Simulation summary

r²SCAN+rVV10 run on ZrMo2O8 in P-31c finished: highest vibration at Γ, without the longitudinal shift = 1021 cm⁻¹, strongest Raman line between 700 and 1400 cm⁻¹ = 768 cm⁻¹, scattering efficiency of the strongest Raman line between 700 and 1400 cm⁻¹ = 383.9 10⁻⁹ per cm and steradian, share of the strongest Raman line between 700 and 1400 cm⁻¹ in the spectrum's area = 23 %, scattering efficiency of all the Raman lines between 700 and 1400 cm⁻¹, longitudinal ones aside = 1102.9 10⁻⁹ per cm and steradian
r²SCAN run on Lu3Mg2CrS8 in R-3m finished: highest vibration at Γ, without the longitudinal shift = 378 cm⁻¹, share of the strongest infrared line in the strength of all = 33 %, strength of the strongest infrared line = 1920 km/mol per formula unit, strength per volume of all the infrared lines = 18.92 km/mol per Å³, frequency of the strongest infrared line = 210 cm⁻¹
r²SCAN+rVV10 run on trigonal Bi2Ge2Te5 finished: highest vibration at Γ, without the longitudinal shift = 159 cm⁻¹
r²SCAN+U run on BaCu2V2O8 in I-42d finished: highest vibration at Γ, without the longitudinal shift = 931 cm⁻¹, share of the strongest infrared line in the strength of all = 29 %, strength of the strongest infrared line = 3121 km/mol per formula unit, strength per volume of all the infrared lines = 63.78 km/mol per Å³, frequency of the strongest infrared line = 773 cm⁻¹
r²SCAN run on LaCF in C2/m finished: highest vibration at Γ, without the longitudinal shift = 1478 cm⁻¹
r²SCAN+U run on CeMn3Cr4O12 in Im-3 finished: highest vibration at Γ, without the longitudinal shift = 651 cm⁻¹, share of the strongest infrared line in the strength of all = 62 %, strength of the strongest infrared line = 9835 km/mol per formula unit, strength per volume of all the infrared lines = 78.45 km/mol per Å³, frequency of the strongest infrared line = 545 cm⁻¹
r²SCAN run on ScAu4In in C2/m finished: highest vibration at Γ, without the longitudinal shift = 224 cm⁻¹, lowest optical vibration = 59 cm⁻¹, frequency of Sc in step with its own copies = 203.7 cm⁻¹
r²SCAN+U run on Ca14CdZnO16 in Pmmm finished: highest vibration at Γ, without the longitudinal shift = 501 cm⁻¹
r²SCAN run on BaPdAs2 in Cmcm finished: highest vibration at Γ, without the longitudinal shift = 192 cm⁻¹, lowest optical vibration = 37 cm⁻¹, frequency of Ba in step with its own copies = 91.3 cm⁻¹
r²SCAN run on Bi2WO6 in Aea2 finished: highest vibration at Γ, without the longitudinal shift = 986 cm⁻¹, share of the strongest infrared line between 770 and 1250 cm⁻¹ in the strength of all = 1 %, strength of the strongest infrared line between 770 and 1250 cm⁻¹ = 66 km/mol per formula unit, strength per volume of all the infrared lines between 770 and 1250 cm⁻¹ = 0.953 km/mol per Å³, strongest infrared line between 770 and 1250 cm⁻¹ = 797 cm⁻¹; vs measured: Bi2WO6 (orthorhombic Aurivillius, Pca21): highest zone-centre phonon = 816 cm⁻¹ (powder, 300 K, Raman)
r²SCAN run on Ca3Pt4Cd8 in Fm-3m finished: highest vibration at Γ, without the longitudinal shift = 206 cm⁻¹, lowest optical vibration = 33 cm⁻¹, frequency of Ca in step with its own copies = 165.5 cm⁻¹
r²SCAN run on Y2Pt3Ge5 in Cmc21 finished: highest vibration at Γ, without the longitudinal shift = 243 cm⁻¹, lowest optical vibration = 52 cm⁻¹, frequency of Y in step with its own copies = 144.4 cm⁻¹